{"formula": "GeSi4", "sg": "R3m", "case": "neutral Si vacancy (site 4 of 8), 40-atom cell, Ge-rich", "xc": "RPBE", "remark": "doubtful: it includes the strain energy of another functional's geometry", "energy of formation [eV]": 3.01}
{"formula": "Sb4SSe2Te3", "sg": "Cm", "case": "atomically thin sheet, thickness of 2 layers", "xc": "HSE06@PBE", "computed min. direct gap [eV]": 0.635}
{"formula": "Sb2SeTe2", "sg": "C2/m", "case": "(010) surface, 4.2 Å film", "xc": "PBEsol", "surface energy σ [J/m2]": 0.24}
{"formula": "MnAl12", "sg": "Im-3", "case": "(001) surface, 7.4 Å film", "xc": "r²SCAN", "average nearest-neighbor distance [Å]": 2.592, "separation of the film's two opposite outermost atomic planes [Å]": 6.246, "shortest nearest-neighbor distance [Å]": 2.516}
{"formula": "rock-salt ScN", "sg": "Fm-3m", "case": "barium on the scandium site (BaSc), 1-in-16 replacement", "xc": "MACE-MPA-0 (machine-learned potential)", "energy of substitution [eV]": 8.00}
{"formula": "ordered Na0.75Li0.25H", "sg": "Pm-3m", "xc": "PBE", "computed band gap Eg [eV]": 3.59}
{"formula": "MgAg2GeTe4", "sg": "C2", "xc": "PBEsol", "computed band gap Eg [eV]": 0.22}
{"formula": "HfTaN2", "sg": "P-6m2", "case": "Se substituting for N, 1 in 18", "xc": "PBE", "remark": "doubtful: it includes the strain energy of another functional's geometry", "energy of substitution [eV]": 5.99}
{"formula": "Na5Li3HfO6", "sg": "R3", "xc": "PBE", "mean atomic volume [Å3/atom]": 12.2}
{"formula": "ordered BiBr0.5Cl2.5", "case": "atomically thin sheet", "xc": "PBEsol", "average nearest-neighbor distance [Å]": 2.733, "vertical distance between the top and bottom atoms [Å]": 3.263, "cell length a [Å]": 6.967, "lattice constant b [Å]": 12.29, "mean separation ⟨d⟩ between chlorine and its 2 closest neighbors [Å]": 2.722}
{"formula": "PdPb2", "sg": "I4/mcm", "case": "(101) face, 8.9 Å thick layer", "xc": "r²SCAN", "remark": "doubtful: it includes the strain energy of another functional's geometry", "surface energy σ [J/m2]": 0.54}
{"formula": "PdAu", "sg": "R-3m", "case": "(11-20) face, 8.4 Å thick layer", "xc": "LDA", "surface energy σ [J/m2]": 1.86}
{"formula": "TiSe", "sg": "Pnma", "xc": "PBEsol", "ΔEf [eV per atom]": -1.21, "experimental value": "TiSe (phase not stated): formation enthalpy = -222 kJ/mol, or -1.15 eV/atom (298.15 K, provisional value, uncertainty 42 kJ/mol, phase homogeneity range uncertain, calorimetry)"}
{"formula": "In4Se3S", "sg": "Cm", "case": "sheet, 1 layer", "xc": "PBE+D3(BJ)", "CBM effective mass [m_0]": 0.20}
{"formula": "B2NP", "sg": "R3m", "case": "(11-20) face, 8.7 Å thick layer", "xc": "HSE06@PBE", "computed min. direct gap [eV]": 1.894}
{"formula": "K2H4PN", "sg": "Pm", "case": "barium on the potassium site (BaK) (14-fold site), 1-in-8 replacement", "xc": "PET-OMat-S (machine-learned potential)", "energy of substitution [eV]": -0.89}
{"formula": "Hf2N2S", "sg": "P63/mmc", "xc": "PBE", "Debye temperature from elastic constants [K]": 377.8}
{"formula": "Si7C", "sg": "P-43m", "case": "boron on the silicon site (BSi) (next to 1 C), 1-in-28 replacement", "xc": "PBE+D3(BJ)", "remark": "doubtful", "density of states within about 0.4 eV of the Fermi energy [states/eV per atom]": 0.162}
{"formula": "alpha-GeSe", "sg": "Pnma", "case": "sheet, 1 layer", "xc": "PBE0@PBE", "ionization potential (IP) [eV]": 5.07, "experimental value": "GeSe (orthorhombic (GeS-type, Pnma)): ionisation energy = 5.47 eV (photoemission)"}
{"formula": "2H-MoS2", "sg": "P63/mmc", "case": "neutral vacancy on the molybdenum sublattice (VMo), (0001)-oriented, in-plane biaxial strain of +1.5%, supercell size 24 atoms", "xc": "LDA", "total magnetization of the cell [Bohr magnetons]": 0.000, "maximum atom-resolved spin moment [Bohr magnetons]": 0.000}
{"formula": "Al3As2Sb", "sg": "P3m1", "case": "(11-20) face, 6.2 Å thick layer", "xc": "r²SCAN", "electron affinity χ [eV]": 4.92}
{"formula": "CaMgTe2", "sg": "P3m1", "case": "(11-20) surface, 9.5 Å film", "xc": "PBEsol", "surface energy σ [J/m2]": 0.30}
{"formula": "ordered Sn0.5Ge0.5O2", "sg": "Pmn21", "case": "neutral vacancy on the germanium sublattice (VGe), pure-element reservoirs, 24-atom supercell", "xc": "PET-OMat-S (machine-learned potential)", "energy of formation [eV]": 10.79}
{"formula": "hexagonal Na3Sb", "sg": "P63/mmc", "case": "(0001) face, 14.3 Å thick layer", "xc": "r²SCAN", "computed band gap Eg [eV]": 1.03, "experimental value": "Na3Sb (hexagonal, P63/mmc): band gap = 1.1 eV (n-type photocathode)"}